Calculated properties

## LiMg2Ga (Fm-3m, #225)
WC results
calculated band gap Eg: 0.00 eV

## anatase-type ZrO2, (001)-plane biaxial strain: -1%
PBEsol results
volume per atom: 14.1 Å3/atom
experimental value: unstrained ZrO2 (P21/c): volume = 11.70 Å³/atom (diffraction)

## hexagonal GaS
PBE+D3(BJ) results
bulk modulus B: 36 GPa
experimental value: bulk modulus = 37 GPa

## WSn2ReS8 (P3m1)
revTPSS results
remark: doubtful: it includes the strain energy of another functional's geometry
heat of formation: -0.27 eV atom⁻¹

## SrAg2ZrSn2 (R3m, #160), (0001)-plane biaxial strain: +1.6%
PBEsol results
a-axis lattice constant: 4.706 Å
lattice constant c: 23.68 Å
calculated density: 6.933 g/cm^3
mean nearest-neighbour distance: 2.797 Å
shortest Sr–neighbor distance in the first coordination shell: 2.983 Å
longest Sr–X distance (X = first-shell neighbor): 3.463 Å

## In5GaN6 (P3m1), -1% uniaxial strain along [11-20]
PBEsol results
calculated band gap Eg: 0.00 eV

## AlB2-type TiB2 (P6/mmm), +1.12% shear strain between [0001] and [1-100]
PBEsol results
density of states within about 0.2 eV of the Fermi energy: 0.125 states/eV per atom
ΔE vs. the undeformed cell: 0.897 meV per atom
τ_shear: 3.059 GPa

## InYO3 (P3m1, #156)
PBE results
remark: without LO-TO splitting
highest-frequency Γ mode without LO–TO splitting: 484 cm^-1
experimental value: InYO3 (P63cm): highest zone-centre phonon = 611 cm⁻¹ (powder, 295 K, Raman)

## YSc5GaN7 (Cm)
PBEsol results
volume per atom: 11.5 Å3/atom

## ScGaO3 (P63/mmc, #194), (11-20)-plane biaxial strain: +2.4%
LDA results
volume per atom: 11.0 Å3/atom

## GeBi4Te7 (P-3m1, #164), -2.25% strain along [1-100], no Poisson relaxation
GFN1-xTB (tight binding) results
remark: without LO-TO splitting
highest-frequency Γ mode without LO–TO splitting: 198 cm^-1

## InSc3AlN5 (Cm, #8)
vdW-DF results
hole effective mass (harmonic mean over directions): 0.689 m_0

## Y3ScO6 (R-3, #148)
MACE-MPA-0 (machine-learned potential) results
volume per atom: 14.5 Å3/atom

## Mg3Cd2Zn3Se8 (Cmm2, #35)
PBE0@PBE results
calculated band gap Eg: 3.11 eV

## Ti3W2Cu5 (P3m1), at 10 GPa
r2SCAN results
calculated band gap Eg: 0.00 eV

## Cu2PbO2 (C2/c, #15), [001], [010] shear strain component = +2.25%
r2SCAN results
mean nearest-neighbour distance: 1.935 Å
shortest Pb–neighbor distance in the first coordination shell: 2.275 Å
longest Pb–X distance (X = first-shell neighbor): 2.497 Å

## In3Ga (Cmmm, #65), at p = 1 GPa
PBEsol results
remark: doubtful
average Fermi velocity: 10.81 10⁵ m/s

## GeBi2Te4, free-standing 2D crystal, ε_biax = +1.5% in plane
r2SCAN results
remark: doubtful
CBM depth below vacuum: 5.13 eV

## Ga2AlNAs2 (Pm, #6)
MACE-MPA-0 (machine-learned potential) results
Debye temperature (elastic): 323.9 K

## LiCuVO4 (Imma), -3% biaxial strain in the (010) plane
PBEsol results
volume per atom: 9.7 Å3/atom
experimental value: unstrained LiCuVO4 (Imma): volume = 10.29 Å³/atom (diffraction)

## Lu4TiO4Se4 (C2/m, #12)
MACE-MPA-0 (machine-learned potential) results
heat of formation: -2.74 eV atom⁻¹

## FeZrF6 (Fm-3m), on the lattice of MnZrF6
PBEsol results
mean nearest-neighbour distance: 2.035 Å
average nearest-neighbor distance at the 6-coordinate Fe site: 2.077 Å

## 3R-WS2
r2SCAN+D3(BJ) results
effective mass of electrons: 0.56 m_0

## Sn2TiMo2S10 (P-3m1)
rVV10 results
calculated band gap Eg: 0.00 eV

## NbP (P-6m2)
MACE-MPA-0 (machine-learned potential) results
bulk modulus B: 200 GPa
experimental value: NbP (I41md): bulk modulus = 207 GPa (synchrotron XRD in a diamond anvil cell)

## GeTiO4 (F-43m, #216), (001) biaxial strain, ε∥ = -4.5%, ε⊥ = 0
B3LYP results
calculated band gap Eg: 6.80 eV

## LaYAl2O6 (P4/mmm, #123)
r2SCAN results
calculated band gap Eg: 3.63 eV

## monoclinic ZnWO4, (001) biaxial strain, ε∥ = +1%, ε⊥ = 0
MACE-MPA-0 (machine-learned potential) results
ΔE vs. the undeformed cell: 2.000 meV per atom
mean biaxial stress (tension positive): 2.666 GPa

## BeZnS2 (P3m1, #156), (0001)-plane biaxial strain: +1.5%
PBE results
(0001) out-of-plane strain: -0.664 %

## zinc-blende AlP (F-43m, #216), ε_[001] = +1.5%, uniaxial
BLYP+D3(BJ) results
calculated smallest direct gap: 3.617 eV
experimental value: unstrained AlP (zincblende, F-43m): smallest direct gap = 3.63 eV (at zone centre, extrapolated to 0 K)

## K3Ca2SbO6 (Fddd, #70), ε_[010] = -3.6%, uniaxial
MACE-MPA-0+D3(BJ) (machine-learned potential) results
ΔE vs. the undeformed cell: 8.541 meV per atom
longitudinal stress in uniaxial tension (+) or compression (−): -5.344 GPa

## Ta2Nb4CN2 (C2, #5), ε_[001] = +1%, uniaxial
PBEsol results
density of states within about 0.2 eV of the Fermi energy: 0.323 states/eV per atom
ΔE vs. the undeformed cell: 1.486 meV per atom
longitudinal stress in uniaxial tension (+) or compression (−): 3.513 GPa